Simulation summary

DFT (LDA) run on TiAg, (101) film, about 14 Å thick, with Au for the outermost Ag finished: electron work function = 4.71 eV
DFT (r2SCAN) run on Al2Ga3Sb3Se3 (Pmm2) finished: directional harmonic mean hole mass ⟨1/m_h*⟩⁻¹ = 0.244 m_0, ΔE_mix vs. Pmm2 Al5Sb3Se3 and Pmm2 Ga5Sb3Se3 = 21.97 meV atom⁻¹
SOGGA run on Sc4Pd2AgIn (C2/m) finished: density of electronic states g(E) within roughly 0.4 eV on either side of the Fermi level = 0.800 states/eV per atom
PET-OMat-S (machine-learned potential) run on PbSnSTe (Cm, monoclinic) finished: cell volume per atom = 30.5 A^3/atom
HISS run on MgHg2STeSe (P1, triclinic) finished: polycrystalline shear modulus in the Voigt-Reuss-Hill approximation = 17.67 GPa, modulus of elasticity (Hill average) = 47.60 GPa, polycrystalline Poisson's ratio ν (Hill average) = 0.347, polycrystalline longitudinal sound velocity = 3.421 km s⁻¹, polycrystalline shear wave velocity = 1.657 km s⁻¹, elastic Debye temperature θ_D = 181.4 K
DFT (LDA) run on Sc3Au2CuZn3 (10-10) surface (P-62m, hexagonal), 18.2 Å film finished: electron work function = 3.92 eV
SCAN+rVV10 run on Ag4Al3 (11-20) surface (R3m, rhombohedral), 4.4 Å film finished: electron work function = 4.49 eV
r2SCAN+SOC run on Ir2Al3 (P-3m1, trigonal), neutral interstitial Kr (Kr_i), 45-atom cell finished: density of electronic states g(E) within roughly 0.4 eV on either side of the Fermi level = 0.360 states/eV per atom
DFT (r2SCAN) run on Sc4Ni2ZnGa (R-3m, rhombohedral) finished: unit cell dimension a = 4.587 Å, c = 22.50 Å
DFT (r2SCAN) run on ordered Zr1.5Ti1.5Sn (Pm, monoclinic) finished: calculated density = 6.690 g cm⁻³, average nearest-neighbor distance = 2.921 Å, unit cell dimension a = 5.588 Å, lattice parameter b = 4.913 Å, c = 5.919 Å, interaxial angle β in the conventional cell = 90.54 °
hybrid DFT (HSE06) run on ZnV2O4 (I41/amd) (remark: not the ground state) finished: largest single-site spin moment (m_max) = 1.661 μB [observed: ordered moment = 0.65 μB (for V, 1.8 K, neutron powder diffraction)]
rSCAN run on HfGeO4 (P-42_1m, tetragonal) finished: electron effective mass m* = 0.48 m_0
r2SCAN+rVV10 run on InGa2AlO6 (C2/c), (100) surface, 9.3 Å film finished: ionization potential = 7.46 eV
r2SCAN+SOC run on Hf3Co3Ga (Cmcm, orthorhombic), Sn on the Ga site (Sn_Ga), 1 in 6 finished: density of electronic states g(E) within roughly 0.4 eV on either side of the Fermi level = 0.755 states/eV per atom
PET-MAD-S 1.6 (machine-learned potential) run on Hf4Zr4C4N (C2/m, monoclinic) finished: cell volume per atom = 15.4 A^3/atom
DFT (LDA) run on GaGe2Sb (110) surface (I-42d, tetragonal), 4.2 Å film finished: ionization potential = 4.69 eV
hybrid DFT (HSE06) run on La2Pt5Zn5 (Pmmm, orthorhombic), Fe on the Pt site (Fe_Pt) (next to 6 Zn), 1 in 10 finished: ΔE_sub = 1.84 eV
hybrid DFT (HSE06) run on YCu11Zn (P-1), neutral B interstitial, 26-atom cell finished: density of electronic states g(E) within roughly 0.4 eV on either side of the Fermi level = 0.313 states/eV per atom
MS0 run on Sr2PtH4 (I4/mmm), neutral Pt interstitial, 35-atom cell, from the pure elements (remark: doubtful: it includes the strain energy of another functional's geometry) finished: energy of formation = -0.03 eV
DFT (r2SCAN) run on CaLa5S8 (I-4) finished: density of electronic states g(E) within roughly 0.4 eV on either side of the Fermi level = 0.540 states/eV per atom
DD-RSH-CAM run on CaMg2PAs (P3m1), neutral Mg vacancy (next to 1 As and 3 P), 30-atom cell finished: computed HOMO-LUMO gap = 0.000 eV
SG4 run on NbMoSn4 (I4/mcm, tetragonal), Sb on the Sn site (Sb_Sn), 1 in 16 finished: density of electronic states g(E) within roughly 0.4 eV on either side of the Fermi level = 0.588 states/eV per atom
SCAN run on Nb3Mo3Al2C4 (P3m1, trigonal), neutral Al self-interstitial (Al_i), 48-atom cell (remark: doubtful: the cells may differ in a second way, such as a distortion that only some of them made, so their differences needn't come from the stated change) finished: density of electronic states g(E) within roughly 0.4 eV on either side of the Fermi level = 0.506 states/eV per atom
DFT-PBEsol run on Ti5Ru6Sb (001) surface (Immm, orthorhombic), 13.0 Å film finished: γ_surf = 2.99 J/m^2
DFT (r2SCAN) run on In7P4As3 (Cm, monoclinic), neutral vacant In site (Va_In) (site 1 of 7), 42-atom cell (remark: doubtful: the moment doesn't fit the electron count, so bands are partly filled on this k-mesh) finished: computed widest DOS gap near the Fermi level E_F = 0.505 eV, computed HOMO-LUMO gap = 0.000 eV
r2SCAN+SOC run on Sr2Au4InSn3 (C222, orthorhombic), Pt on the Au site (Pt_Au) (site 2 of 3), 1 in 12 (remark: doubtful: it includes the strain energy of another functional's geometry) finished: ΔE_sub = -0.42 eV
SevenNet-0+D3(BJ) (machine-learned potential) run on ordered Sn0.5Ge0.5O2 (C2/m, monoclinic) finished: cell volume per atom = 13.4 A^3/atom
DFT-PBEsol run on V2Ru3Ir3 (P-6m2, hexagonal), neutral vanadium-on-Ru antisite, 24-atom cell finished: density of electronic states g(E) within roughly 0.4 eV on either side of the Fermi level = 0.890 states/eV per atom
DFT-PBEsol run on Ni (110) surface (Fm-3m, cubic), 4.9 Å film finished: γ_surf = 2.74 J/m^2 [observed: Ni (Fm-3m): mean surface energy = 1.86 J/m²]
hybrid DFT (HSE06) run on Fr2NiH3F (Fmm2, orthorhombic) finished: calculated density = 5.066 g cm⁻³, average nearest-neighbor distance = 2.019 Å, unit cell dimension a = 8.366 Å, lattice parameter b = 8.950 Å, c = 9.224 Å, mean nearest-neighbour distance of H = 1.523 Å
optPBE-vdW run on AuPd2InSn2 (11-20) surface (P-3m1, trigonal), 9.1 Å film finished: density of electronic states g(E) within roughly 0.2 eV on either side of the Fermi level = 0.435 states/eV per atom
hybrid DFT (HSE06) run on Fe3Co5Pt (Imm2) (remark: doubtful: it includes the strain energy of another functional's geometry) finished: ΔE_mix vs. I4/mmm Co8Pt and I4/mmm Fe8Pt = -1.586 meV atom⁻¹